{"compound": "W2Ti2Ge3Si5", "space_group": "P4mm", "method": "r²SCAN+rVV10", "electronic DOS in a window of about ±0.4 eV centered on the Fermi energy [states/eV per atom]": 0.318}
{"compound": "MgScRh", "space_group": "P-62m", "method": "vdW-DF3-opt1", "E_form [eV per atom]": -0.61}
{"compound": "LuScTa2O8", "space_group": "C2", "method": "WC", "remark": "doubtful: it includes the strain energy of another functional's geometry", "E_form [eV per atom]": -3.33}
{"compound": "In3Al2N2P3", "space_group": "R3m", "method": "GGA-PBEsol", "remark": "without LO-TO splitting", "top zone-centre optical mode [1/cm]": 684}
{"compound": "Cu2TiSnO6", "space_group": "Pmm2", "method": "HSEsol", "remark": "not the ground state", "theoretical band gap [eV]": 2.93}
{"compound": "SrMg6In2", "space_group": "P4/mmm", "method": "r²SCAN", "electronic DOS in a window of about ±0.2 eV centered on the Fermi energy [states/eV per atom]": 0.383}
{"compound": "CoSn2", "space_group": "I4/mcm", "method": "PET-OMat-S (machine-learned potential)", "average volume per atom [Å^3/atom]": 18.6, "lab value": "volume 18.42 Å³/atom (diffraction)"}
{"compound": "CdZn4Se5", "space_group": "R3m", "system": "-2.25% (0001) biaxial strain, out-of-plane dimension fixed", "method": "r²SCAN+D3(BJ)", "total energy per atom referenced to zero strain [meV per atom]": 11.52, "direction-averaged in-plane stress σip (positive for tension) [GPa]": -3.672}